First-principles data

Formula & Symmetry & System & Functional & Result & lab value \\
\hline
Co$_{4}$B$_{6}$O$_{13}$ & I$\bar{4}$3m & - & r2SCAN+U & V/N 9.1 A^3/atom & volume = 9.11 Å³/atom (diffraction) \\
Sn & R$\bar{3}$ & - & DFT (r2SCAN) & magnetic moment 0.00 μB per atom & - \\
Fe$_{3}$O$_{4}$ & Imma & double counting: fixed, kelvin: 600 & PBEsol+DMFT at 600 K with a fixed double counting, paramagnetic & max. long-lived local moment m$_{z}$ (DMFT, PM phase) 4.0 Bohr magnetons; largest equal-time local moment ⟨m_z²⟩^(1/2) from dynamical mean-field theory (DMFT) 4.09 Bohr magnetons & - \\
ScSO$_{4}$Br & P4/nmm & - & r2SCAN+rVV10 & density 3.26 g/cm3; energy above the lowest-energy combination of other phases 16 meV/atom; cohesive energy 5.08 eV atom⁻¹ & - \\